First-principles data

formula; space group; measured; method; theoretical energy band gap [eV]
AuAlCl4; P-42c; -; HSE06+D3; 3.7
InGaS3; R3m, No. 160; InGaS3 (P61): band gap = 2.73 eV (imaging spectroscopic ellipsometry); HSE06 hybrid DFT; 2.0